DFT results

[HISS] dicopper tin trisulfide (Fdd2, orthorhombic), (010)-oriented surface, 5.7 Å film: computed Eg^dir = 1.654 eV
[GGA-PBEsol] famatinite-type InGa3N4, (100)-oriented surface, 9.3 Å film: computed Eg^dir = 0.801 eV; vs experimental value: In0.25Ga0.75N (alloy, wurtzite, P63mc): band gap 2.71 eV (film, spectroscopic ellipsometry)
[HSE12] Zn5SSe3Te (R3m): computed Eg^dir = 1.601 eV
[HISS] Hf2SnS5Se (Cm, monoclinic): computed Eg^dir = 2.249 eV
[HSE] BaCaZnAs2 (Cmc2_1, orthorhombic), (110)-oriented surface, 8.4 Å film: computed Eg^dir = 1.728 eV
[r²SCAN] MgBe2Zn2S5 (R3m): computed Eg^dir = 3.419 eV
[DFT-LDA] magnesium sulfate (I4_1/amd, tetragonal), (110)-oriented surface, 11.6 Å film: computed Eg^dir = 5.217 eV
[GGA-PBEsol] Pb4SnTe5 (Immm, orthorhombic), (100)-oriented surface, 9.1 Å film: computed Eg^dir = 0.684 eV; vs experimental value: Pb0.8Sn0.2Te (alloy, Fm-3m): band gap 0.21 eV (300 K, p-type, electrolyte contact, near-surface region, capacitance-voltage extrapolation)
[HSE06+D3] WMoSSe3 (P2/m, monoclinic): computed Eg^dir = 1.753 eV
[HSE06+D3] scandium thiophosphate (P-1, triclinic), 2D slab, 1 layer: computed Eg^dir = 3.187 eV, harmonic mean of the directional hole effective masses = 1.560 mₑ
[TPSS] SrCaMgAsSb (Cmc21): computed Eg^dir = 1.211 eV
[HSE] Cd3Zn2Te5 (I-4m2), (100) surface, 4.5 Å film: computed Eg^dir = 2.807 eV; vs experimental value: Zn0.40Cd0.60Te (alloy, F-43m): band gap 1.84 eV (film, 4.5 K, exciton photoluminescence plus binding energy)